Simulation summary

[a fit to the RPA's screening (on r2SCAN's bands)] Cu2MgSe4Si (Pmn21): inverse range of the screening = 1.22 Å⁻¹
[Boltzmann equation in r2SCAN+U, with V's mass set to 69.7] Ga4V2O9 (P-3c1), temperature: 300, mass of: V, mass: 69.7: mean width of the phonons, as a share of their frequency, at 300 K by the Boltzmann equation in r2SCAN+U, with one element's mass changed = 2.97 %, share of the lattice thermal conductivity that is tunnelling between modes at 300 K by the Boltzmann equation in r2SCAN+U, with one element's mass changed = 16.81 %, share of the heat-carrying phonons' scattering that is by four-phonon collisions at 300 K by the Boltzmann equation in r2SCAN+U, with one element's mass changed = 4.8 %, free path beyond which half of the heat is carried at 300 K by the Boltzmann equation in r2SCAN+U, with one element's mass changed = 22.2 nm
[vdW-DF-cx] Ta2Te3 (C2/m): net moment = 0.0 μB/atom
[r²SCAN] CoAsS (Pca21): shear modulus = 120 GPa, Young's modulus = 282 GPa
[Meep, on r2SCAN] β-La: wire-grid extinction ratio at 193 nm = -0.8 dB, wire-grid transmittance at 193 nm = 20 %
[rev-vdW-DF2] AcBrO (P4/nmm): volume = 23 Å³/atom; vs experiment: volume = 22.62 Å³/atom (diffraction)
[linear response in r2SCAN] Cu3Ga (I4/mmm): electron-phonon coupling λ = 0.30
[HSE06] La3MoO6 (R-3): free path beyond which half of the heat is carried at 300 K by the Boltzmann equation in HSE06 = 96.1 nm, share of the heat-carrying phonons' scattering that is by four-phonon collisions at 300 K by the Boltzmann equation in HSE06 = 3.1 %
[r2SCAN, from the optical spectrum] Au2InMg3 (P-3m1): plasma energy of the free electrons = 6.89 eV
[HSE06+D3] OTeZr (P4/nmm): theoretical band gap = 1.2 eV
[r²SCAN] AsBaSb (P21/m): energy of formation = -0.9 eV/atom
[r²SCAN] Co4Fe5Ge(11-20) (R-3m): work function = 4.8 eV
[Kwant, on bands from HSE06 with spin-orbit coupling] Mg2SeS (P-4m2) (remark: or less): peak forward tunnelling current = -6 log₁₀ of A/cm²
[r²SCAN] KZnSb (P63/mmc): lattice thermal conductivity along a at 300 K by the Boltzmann equation in r2SCAN = 3.87 W/(m K), lattice thermal conductivity along b at 300 K by the Boltzmann equation in r2SCAN = 3.87 W/(m K), lattice thermal conductivity along c at 300 K by the Boltzmann equation in r2SCAN = 0.93 W/(m K), free path beyond which half of the heat is carried at 300 K by the Boltzmann equation in r2SCAN = 22.7 nm, mean lattice thermal conductivity with one isotope of each element at 300 K by the Boltzmann equation in r2SCAN = 2.93 W/(m K), share of the heat-carrying phonons' scattering that is by four-phonon collisions at 300 K by the Boltzmann equation in r2SCAN = 17.0 %
[r²SCAN] CdGaPS (R3m): lattice thermal conductivity in its best direction at 300 K by the Boltzmann equation in r2SCAN = 20.57 W/(m K), rise in the lattice thermal conductivity in r2SCAN at 300 K with one isotope of each element = 5.49 %
[r²SCAN] Cu5P3Sr(131) (Cmcm): surface energy = 0.9 J/m2